Calculated properties

[PET-MAD-S 1.6 (machine-learned potential)] In2Al3As2Sb3 (space group Imm2), constrained to the In2Ga3As2Sb3 lattice (remark: without LO-TO splitting): maximum zone-center phonon frequency (no LO-TO splitting) = 345 cm^-1
[PBEsol] magnesite (MgCO3), at 5 GPa (remark: without LO-TO splitting): maximum zone-center phonon frequency (no LO-TO splitting) = 1472 cm^-1 [experiment: MgCO3 (R-3c) at ambient pressure: highest zone-centre phonon = 1446 cm⁻¹ (single crystal, Raman)]
[PBEsol] RhCuAs (space group F-43m) (remark: without LO-TO splitting): maximum zone-center phonon frequency (no LO-TO splitting) = 242 cm^-1
[r2SCAN] KLaSe2 (space group R-3m), on the lattice of KSmSe2 (remark: without LO-TO splitting): maximum zone-center phonon frequency (no LO-TO splitting) = 179 cm^-1